Computed values

| formula | symmetry | system | theory | remark | volume [Å³ per atom] | experimental value |
|---|---|---|---|---|---|---|
| TaMoS4 | P-6m2 | - | rev-vdW-DF2 | - | 18.5 | - |
| hexagonal Zr3O | #182 | - | PBE | - | 18.0 | Zr3O (R-3c): volume 17.83 Å³/atom (diffraction) |
| rhombohedral Ag3AsSe3 | #161 | at a pressure of 4.5 GPa | r2SCAN | - | 21.3 | Ag3AsSe3 (R3c) at ambient pressure: volume 23.06 Å³/atom (diffraction) |
| orthorhombic InAu3O2 | #51 | - | optB88-vdW | doubtful: it relaxed to a cell whose proportions differ from the given one's by over 8% | 19.5 | - |
| AlB5N5P | P3m1 | at 6 GPa | PET-OMAD-S+D3(BJ) (machine-learned potential) | - | 8.3 | - |
| GaN (gallium nitride) | - | at a pressure of 3 GPa | PET-OMAD-S (machine-learned potential) | - | 11.2 | GaN (P63mc) at ambient pressure: volume 11.52 Å³/atom (diffraction) |
| Na3Y3Se5S | Cm | at 2 GPa | CHGNet 0.3.0 (machine-learned potential) | - | 24.2 | - |
| rhombohedral CdHfO3 (cadmium hafnate) | #155 | - | PBE | - | 13.5 | - |
| tetragonal GeInSbSe4 | #119 | - | rev-vdW-DF2 | - | 26.4 | - |
| cubic PbVS3 | #221 | - | LDA | - | 18.9 | - |
| monoclinic Y2Sc4InN7 | #8 | uniaxially strained by -0.75% along [100] | LDA | - | 12.0 | - |
| cubic KOsCa2O6 | #225 | - | r2SCAN | - | 14.8 | - |
| trigonal HfZrSnS6 | #156 | +2% (0001) biaxial strain | PET-OMAD-S+D3(BJ) (machine-learned potential) | - | 21.2 | - |
| HfZrO4 | Pmmn | -1% uniaxial strain along [100] | LDA | - | 10.6 | - |
| cubic CoRu | #221 | - | TPSS | - | 12.3 | - |
| trigonal WMoSSe3 | #156 | - | PET-MAD-S 1.6+D3(BJ) (machine-learned potential) | - | 19.9 | - |